{"compound": "Al2MgO6Ti", "space_group": "R3", "system": "-3.6% strain along [0001], no Poisson relaxation", "method": "r2SCAN", "remark": "without LO-TO splitting", "highest Γ-point phonon frequency [1/cm]": 761}
{"compound": "Pd3W", "space_group": "I4/mmm", "system": "at p = 10 GPa", "method": "r²SCAN+D3(BJ)-ATM", "DOS near E_F (about ±0.2 eV) [states/eV per atom]": 0.586, "mean magnitude of the group velocity on the Fermi surface [10⁵ m/s]": 4.347}
{"compound": "BCGa2Ti6", "space_group": "C2/m", "method": "HSE12", "volume [A^3/atom]": 14.2}
{"compound": "As2CaLaPt2", "space_group": "P-3m1", "method": "HSE06", "lowest q = 0 optical phonon frequency ν_opt (minus sign if imaginary) [1/cm]": 50.66}
{"compound": "LiAt", "space_group": "F-43m", "method": "LAK", "volume [A^3/atom]": 37.3}
{"compound": "ordered In0.25Al0.75As", "space_group": "R3m", "method": "r2SCAN", "lowest q = 0 optical phonon frequency ν_opt (minus sign if imaginary) [1/cm]": 46.34, "lattice thermal conductivity at 300 K, averaged over x, y and z [W/m·K]": 27.86, "κ_lat ⊥ c at 300 K [W/m·K]": 34.87, "average lattice thermal conductivity of the isotopically pure crystal at 300 K [W/m·K]": 27.88}
{"compound": "CuTi3", "space_group": "Pm-3n", "measured": "CuTi3 (P4/mmm): volume 15.53 Å³/atom (diffraction)", "method": "PBEsol", "volume [A^3/atom]": 14.9}
{"compound": "O4PtSrZn", "space_group": "P2/m", "method": "r2SCAN", "average distance d_avg from Zn to the 6 nearest atoms [Å]": 2.142, "average distance d_avg from Sr to the 6 nearest atoms [Å]": 2.500}